DFT results

[DFT-r2SCAN] ZnAg (space group P4/nmm, no. 129): resistivity times mean free path, ρλ (along c) = 8.970 10⁻¹⁶ Ω m²
[PBEsol+SOC] XA-type Fe2CoSi, -0.75% (001) biaxial strain: net magnetic moment = 1.22 μB/atom; vs experiment: unstrained Fe2CoSi (inverse Heusler Xa (Hg2CuTi type), F-43m): saturation moment per atom = 1.248 μB
[rMS-RPBEl] TiRhCuGa (space group F-43m): density of states within about 0.2 eV of the Fermi level = 0.745 states/eV per atom, mean Fermi velocity = 3.117 10⁵ m/s
[DFT-r2SCAN] Au2InPd2Sb (space group P-4m2, no. 115): density of states within about 0.2 eV of the Fermi level = 0.504 states/eV per atom, Drude plasma energy (mean over directions) = 4.123 eV, Drude plasma energy (in the basal plane) = 4.348 eV, Drude plasma energy (along c) = 3.630 eV, resistivity times mean free path, ρλ (mean over directions) = 15.82 10⁻¹⁶ Ω m², resistivity times mean free path, ρλ (in the basal plane) = 15.59 10⁻¹⁶ Ω m²
[r2SCAN+D3(BJ)] HfS3 (space group P21/m), +1.5% uniaxial strain along [010]: energy relative to the unstrained cell = 2.202 meV/atom, uniaxial stress, positive in tension = 2.287 GPa
[PET-OMat-S (machine-learned potential)] La2CuSi3 (space group P-6m2): formation energy = -0.67 eV/atom
[r2SCAN+D3(BJ)] AlGa3P4 (space group Amm2, no. 38): volume = 21.1 Å³/atom
[SevenNet-0 (machine-learned potential)] AgPS (space group Pnma, no. 62): lowest optical phonon at the zone centre (negative if imaginary) = 19.87 cm⁻¹
[WC] MgCd2O3 (space group Immm, no. 71): volume = 12.0 Å³/atom
[DFT-r2SCAN] LuSbO3 (space group R3m): static dielectric constant = 8.3
[DFT-PBEsol] CuAlSeS (space group Pm) (remark: doubtful): hole mass (harmonic mean over directions) = 0.868 m_e
[DFT-r2SCAN] K2Ca2SbBi (space group P4mm) (remark: doubtful): hole mass (harmonic mean over directions) = 2.233 m_e
[DFT-PBEsol] CoAuSn2 (space group P-3m1): resistivity times mean free path, ρλ (mean over directions) = 10.15 10⁻¹⁶ Ω m², resistivity times mean free path, ρλ (in the basal plane) = 7.908 10⁻¹⁶ Ω m², resistivity times mean free path, ρλ (along c) = 23.51 10⁻¹⁶ Ω m², Poisson's ratio (Hill average) = 0.324, longitudinal speed of sound in a polycrystal = 4.129 km/s, transverse speed of sound in a polycrystal = 2.109 km/s
[DFT-r2SCAN] Zn3HgSSeTe2 (space group Cm): formation energy = -0.57 eV/atom
[AM05] Ga2Al2P3Sb (space group R3m) (remark: doubtful: it includes the strain energy of another functional's geometry): formation energy = -0.30 eV/atom
[MACE-MPA-0 (machine-learned potential)] CaAg3Ga2 (space group Cmmm, no. 65), -2% (001) biaxial strain: energy relative to the unstrained cell = 5.590 meV/atom, mean in-plane stress, positive in tension = -2.322 GPa